DFT results

Zn2MgO3 (C2221, #20) by PBE -> density 4.566 g cm⁻³, mean nearest-neighbour distance 1.991 angstrom, unit-cell parameter a 4.598 angstrom, cell length b 13.88 angstrom, length of lattice vector c 4.629 angstrom
Si6C5Ge (Cm, #8), +2.4% (001) biaxial strain, out-of-plane dimension fixed by PBE -> mean nearest-neighbour distance 1.967 angstrom, smallest first-neighbour distance of germanium 2.259 angstrom, longest Ge bond length in the first coordination shell 2.297 angstrom
ordered Sn0.625Ge0.375O (Cm, #8), under 0.5 GPa by LDA (remark: doubtful: the cell's symmetry or starting geometry may have kept it from a lower structure) -> calculated direct band gap 1.560 eV
Ba2ZrTiO6 (P4/mmm) by HSE06 -> calculated E_g 3.33 eV [expt.: Ba2ZrTiO6 (alloy, Pm-3m): band gap = 3.3 eV (diffuse reflectance)]
In3TlAs4 (P3m1, #156) by GFN1-xTB (tight binding) -> lowest zone-centre optic mode frequency (negative when imaginary) 18.15 cm-1
ZnMgSi2N4 (P21, #4), uniaxial [001] strain of -4.5%, laterally clamped by PBE -> electron effective mass 0.36 m_0
Cu2Mg (I4/mmm, #139), +1.5% uniaxial deformation along [100] by PBE (remark: doubtful) -> length of lattice vector c 8.949 angstrom, longest Cu bond length in the first coordination shell 3.230 angstrom
Cu2NiPt (C2/m, #12), under 4.5 GPa by PET-OMat-S (machine-learned potential) (remark: without LO-TO splitting) -> highest phonon wavenumber at q = 0 (without LO–TO splitting) 266 cm-1
V2NbTaO10 (Amm2, #38), +1% biaxial strain parallel to (001) by LDA+U (remark: doubtful) -> electron effective mass 1.12 m_0
Li13Ge5 (P-3m1, #164) by LDA -> V/N 14.1 Å3/atom
NbTaSrBa3S9 (P3m1, #156) by MACE-MPA-0 (machine-learned potential) -> V/N 27.8 Å3/atom
defect chalcopyrite In2ZnSe4, +2% biaxial strain parallel to (001) by PBEsol -> V/N 27.5 Å3/atom [expt.: unstrained In2ZnSe4 (I-4): volume = 26.60 Å³/atom (diffraction)]
Ti2N2FBr, nanosheet, in-plane ε_xx = ε_yy = +1% by PET-OMat-S (machine-learned potential) (remark: without LO-TO splitting) -> highest phonon wavenumber at q = 0 (without LO–TO splitting) 609 cm-1
TiSnN2 (R-3m, #166) by PBE (remark: doubtful: it includes the strain energy of another functional's geometry) -> formation energy per atom -0.39 eV/atom
WO3 (Pm-3m, #221) by PBE0@PBE -> calculated E_g 2.83 eV [expt.: WO3 (P21/c): band gap = 2.8 eV (n-type)]
MnFeV4O12 (C2) by r2SCAN -> maximum spin magnetic moment on a single atom 4.440 μB